Computed values

GaInAg₂S₄ in No. 121 was studied in DFT (LDA), where its average volume per atom equals 21.8 Å³/atom.

Within DFT (r2SCAN), SrBa₂H₃O₃Br₃ in No. 146 (-1% [11-20] uniaxial strain) is found to have an average volume per atom of 21.2 Å³/atom.

Within SCAN+rVV10, BiSb₃SeTe₅ in No. 8 is found to have an average volume per atom of 32.1 Å³/atom.

Within WC, Ga2S2Te in I41md is found to have an average volume per atom of 25.4 Å³/atom.

Within MACE-MPA-0 (machine-learned potential), ZnPdLaCa in No. 216 is found to have an average volume per atom of 24.8 Å³/atom.

InBiO4 in Cmmm (+1.5% biaxial strain in the (001) plane) was studied in r2SCAN+D3(BJ), where its average volume per atom equals 13.5 Å³/atom.

Within DFT-PBEsol, ScCoIr2B2 in Cccm is found to have an average volume per atom of 11.9 Å³/atom.

Ag2BiSbSe4 in P2/m was studied in rev-vdW-DF2, where its average volume per atom equals 24.9 Å³/atom.

Within r2SCAN+rVV10, In2AlGaSe4 in C2 is found to have an average volume per atom of 26.0 Å³/atom.

Within optB88-vdW, Hf2GaBi3 in P-4m2 (at 3 GPa) is found to have an average volume per atom of 23.7 Å³/atom.

Within rMS-RPBEl, SnLiCo₂ in No. 225 is found to have an average volume per atom of 12.8 Å³/atom.

Lu3ScS3O4 in Amm2 was studied in DFT (r2SCAN), where its average volume per atom equals 15.4 Å³/atom.

Within r2SCAN+D3(BJ), WTaSe₃Te in No. 156 is found to have an average volume per atom of 22.5 Å³/atom.

Within DFT (r2SCAN), Al₂Fe₇ in No. 164 ((0001) biaxial strain, ε = +2.4%) is found to have an average volume per atom of 12.5 Å³/atom.

Within DFT-PBEsol, CdPb₂S₂Se in No. 164 (1 GPa) is found to have an average volume per atom of 24.1 Å³/atom.

Within DFT-PBEsol, SbAsN6 in R3 (+0.5% uniaxial strain along [11-20]) is found to have an average volume per atom of 11.7 Å³/atom.

thortveitite-type Sc₂Ge₂O₇ in No. 12 ((100) biaxial strain, ε = +3%) was studied in rigid-ion Morse (force field), where its average volume per atom equals 13.0 Å³/atom.

Within MACE-MPA-0+D3(BJ) (machine-learned potential), NbTaO₂I₆ in No. 8 is found to have an average volume per atom of 31.1 Å³/atom.

Within HISS, CV₂ in No. 164 is found to have an average volume per atom of 10.3 Å³/atom. In the lab, CV2 (Pbcn) shows a volume of 10.99 Å³/atom (diffraction).

Within DFT (r2SCAN), LiNaH₄O₂BrI in No. 6 (4 GPa) is found to have an average volume per atom of 13.7 Å³/atom.

Within HSE06+D3, N₃Cl in No. 36 is found to have an average volume per atom of 18.5 Å³/atom.

HgPdYGe₂ in No. 22 was studied in PET-OMat-S (machine-learned potential), where its average volume per atom equals 20.2 Å³/atom.

Within MEAM (force field), rock-salt TiN ((111) biaxial strain, ε = -2%) is found to have an average volume per atom of 9.3 Å³/atom. Measurements on unstrained TiN (Fm-3m) find a volume of 9.51 Å³/atom (diffraction).

Within DFT-PBEsol, AlKSe₂ in No. 166 is found to have an average volume per atom of 23.5 Å³/atom.

InRb₂Br₅ in No. 123 was studied in DFT-PBEsol, where its average volume per atom equals 38.0 Å³/atom.

Within DFT (LDA), Zn₃PbTeSe₃ in No. 6 is found to have an average volume per atom of 25.1 Å³/atom.

Within hybrid DFT (HSE06), Cs3TlF4 in R3m (-1% biaxial strain in the (0001) plane) is found to have an average volume per atom of 27.1 Å³/atom.

Within MACE-MPA-0+D3(BJ) (machine-learned potential), AgBO₂ in No. 15 is found to have an average volume per atom of 12.4 Å³/atom.

Within PET-OMAD-S (machine-learned potential), Y2ZrN3 in P-3m1 is found to have an average volume per atom of 13.3 Å³/atom.

Within DFT-PBEsol, TaPO₅ in No. 129 is found to have an average volume per atom of 11.9 Å³/atom. Measurements on TaPO5 (P21/c) find a volume of 14.08 Å³/atom (diffraction).

Within PET-OMat-S (machine-learned potential), PtCuIr₂ in No. 225 is found to have an average volume per atom of 14.4 Å³/atom.

AlLiS₂ in No. 122 was studied in hybrid DFT (HSE06), where its average volume per atom equals 19.7 Å³/atom.